| Crystal | Symmetry | System | expt. | Method | Remark | Result |
|---|---|---|---|---|---|---|
| Cd2HgF6 | P-3m1 | - | - | DFT-PBEsol | without LO-TO splitting | highest-frequency Γ mode without LO–TO splitting 346 1/cm |
| FeSi-type RuGe | - | - | band gap = 0.15 eV (B20 cubic, ceramic, electrical resistivity) | HSE06@PBE | doubtful: the step to a band edge, which was taken from another method's bands, may not hold here | theoretical lowest direct band-gap energy E_dir 0.307 eV |
| BN | P-6m2 | started as P-6m2 | optical gap = 6.04 eV (deep-UV cryogenic micro-photoluminescence of the exciton) | GFN1-xTB (tight binding) | - | theoretical bandgap energy 3.97 eV |
| rock-salt YN | - | +0.8% uniaxial strain along [110] | unstrained YN (Fm-3m): density = 5.9 g/cm³ | DFT-PBE | - | calculated density 5.795 g/cc; nearest-neighbor distance averaged over all atoms 2.444 Å; shortest bond length from N to its first coordination sphere 2.444 Å; longest N–X distance (X = first-shell neighbor) 2.456 Å; average lateral strain -0.153 % |
| tetragonal ZrO2 | - | +0.5% uniaxial strain along [110] | - | PET-OMat-S (machine-learned potential) | - | strain energy per atom 0.334 meV per atom; tension-positive uniaxial stress 1.888 GPa |
| NaFeAs2O7 | C2 | - | - | PBE+U | - | magnetization M 0.00 Bohr magnetons per atom |
| CuInCl4 | P2/m | - | - | PBE+D3(BJ) | - | average volume per atom 22.8 Å3/atom |
| Ba4Zr3SnO12 | P4/mmm | - | - | DFT-PBEsol | - | average volume per atom 14.5 Å3/atom |
| wurtzite AlAs | P63mc | -3.6% uniaxial strain along [11-20], other dimensions held | unstrained AlAs (cubic, F-43m): band gap = 2.16 eV (indirect) | DFT-PBE | - | theoretical bandgap energy 1.45 eV |
| MgZn3O4 | Cm | -0.5% uniaxial strain along [001] | Mg0.25Zn0.75O (alloy, wurtzite, P63mc): band gap = 3.8 eV (film, 300 K, optical absorption) | HSE06@PBE | - | theoretical lowest direct band-gap energy E_dir 3.122 eV |
| PtPd3Si4 | Pm | +1.2% biaxial strain in the (010) plane | - | DFT-r2SCAN | - | longest Si–X distance (X = first-shell neighbor) 2.806 Å; perpendicular strain ε⊥ along the (010) normal -1.517 % |
| 3R-LiTiS2 | R-3m | - | - | DFT-r2SCAN | - | density of states N(E) averaged over approximately EF ± 0.2 eV 0.341 states/eV per atom; mean Fermi speed 2.940 10⁵ m/s; spin polarisation in the vicinity of the Fermi level 51.90 % |
| WMoSi4 | P2 | +0.8% biaxial strain in the (010) plane | - | SevenNet-0 (machine-learned potential) | - | strain energy per atom 1.214 meV per atom; average in-plane normal stress (+ tensile, − compressive) 1.813 GPa |
| PbZnSTe | P4/mmm | - | - | DFT-r2SCAN | - | cell parameter a 4.057 Å; lattice constant c 6.241 Å; calculated density 6.987 g/cc; nearest-neighbor distance averaged over all atoms 2.869 Å; shortest bond length from Te to its first coordination sphere 2.869 Å; longest Te–X distance (X = first-shell neighbor) 3.120 Å |
| double perovskite Ba2YBiO6 | Fm-3m | - | volume = 15.73 Å³/atom (diffraction) | CHGNet 0.3.0 (machine-learned potential) | - | average volume per atom 16.6 Å3/atom |
| HfSi3C2Ge2 | P3m1 | - | - | SCAN | - | density of states N(E) averaged over approximately EF ± 0.2 eV 0.274 states/eV per atom |
| Sc3YB2N6 | Cm | -2% biaxial strain in the (100) plane | - | PET-OMAD-S (machine-learned potential) | - | average volume per atom 14.1 Å3/atom |
| 4H-Ge | - | +1.5% biaxial strain in the (10-10) plane | unstrained Ge (Fd-3m): volume = 22.63 Å³/atom (diffraction) | MACE-MPA-0 (machine-learned potential) | - | average volume per atom 24.0 Å3/atom |
| ZrTi3O8 | P2 | +1.6% uniaxial strain along [001] | - | rigid-ion Morse (force field) | - | average volume per atom 11.0 Å3/atom |
| CoGe2 | I4/mmm | - | - | RPBE | - | average volume per atom 14.8 Å3/atom |
| wurtzite LaN | P63mc | - | - | MACE-MPA-0 (machine-learned potential) | doubtful: it relaxed to a cell whose proportions differ from the given one's by over 8% | lowest zone-centre optic mode frequency (negative when imaginary) 99.86 1/cm |
| Li3FeF6 | R-3 | - | - | DFT-PBE | - | calculated density 2.906 g/cc; nearest-neighbor distance averaged over all atoms 1.941 Å; cell parameter a 8.603 Å; lattice constant c 10.20 Å; average distance from the Fe site to its 6 nearest neighbors 1.955 Å |
| K5AgS3 | P-62m | - | - | PET-OMat-S (machine-learned potential) | - | lowest zone-centre optic mode frequency (negative when imaginary) 37.31 1/cm |
| half-Heusler TiCoSb | - | +2.4% uniaxial strain along [110], other dimensions held | - | DFT-r2SCAN | - | strain energy per atom 7.541 meV per atom; tension-positive uniaxial stress 5.883 GPa |